Simulation summary

When Br$_{2}$CZr$_{2}$ MXene is calculated with r2SCAN+D4, the formation energy per atom is -1.46 eV atom⁻¹.

We ran HSE06+D3 on AuS$_{2}$Sb (space group P2$_{1}$/c) and found that its aa component of the lattice thermal conductivity tensor at room temperature (phonon Boltzmann equation, DFT-HSE06) is 2.75 W m⁻¹ K⁻¹, its bb component of the lattice thermal conductivity tensor at room temperature (BTE with HSE06 force constants) is 0.89 W m⁻¹ K⁻¹, its lattice thermal conductivity along the c axis at room temperature (BTE, HSE06) is 1.92 W m⁻¹ K⁻¹, its four-phonon scattering fraction for heat-carrying phonons at room temperature (BTE, HSE06) is 13.0 %, its κ$_{L}$ along the highest-κ$_{L}$ direction (BTE, HSE06, 300 K) is 3.03 W m⁻¹ K⁻¹ and its Λ at κ$_{cum}$/κ$_{L}$ = 0.5 (HSE06 phonon BTE, 300 K) is 27.6 nm.

When Cl$_{2}$MoO$_{2}$ (space group R32) is calculated with r2SCAN meta-GGA, the incompressibility is 12 GPa.

We ran r2SCAN+DMFT at 600 K with a fixed double counting on MoPt2-type CrNi$_{2}$ (double counting: fixed, bands: r2scan, kelvin: 600) (remark: with mostly assumed scattering) and found that its κ$_{e}$(600 K) from paramagnetic DMFT is 36.9 W m⁻¹ K⁻¹.

We ran r2SCAN meta-GGA on ThCoBi (space group F-43m) and found that its G-modulus is 49 GPa and its Young modulus is 128 GPa.

We ran r2SCAN meta-GGA on V5S8 (space group C2/m) and found that its largest site-resolved magnetic moment is 1.77 μ_B, its μ$_{0M}$ is 0.00 T and its energy of the lowest non-ferromagnetic order relative to the ferromagnetic state is -3 meV per magnetic atom. In experiments on it, the ordered moment is 1.5 μB (for V, neutron diffraction).

We ran r2SCAN meta-GGA on alpha-Ta5Si3 (space group I4/mcm) and found that its G-modulus is 146 GPa and its Young modulus is 362 GPa.

We ran r2SCAN meta-GGA on ordered In$_{0.5}$Ga$_{0.25}$Al$_{0.25}$Te (space group P3m1) and found that its average volume per atom is 34.7 A^3/atom.